How well do first-principles methods describe C2H2BrN3Zn (P21/c)?

Volume: calculated: r2SCAN+rVV10 14.64 Å³/atom | lab: 15.06 Å³/atom (90 K, diffraction)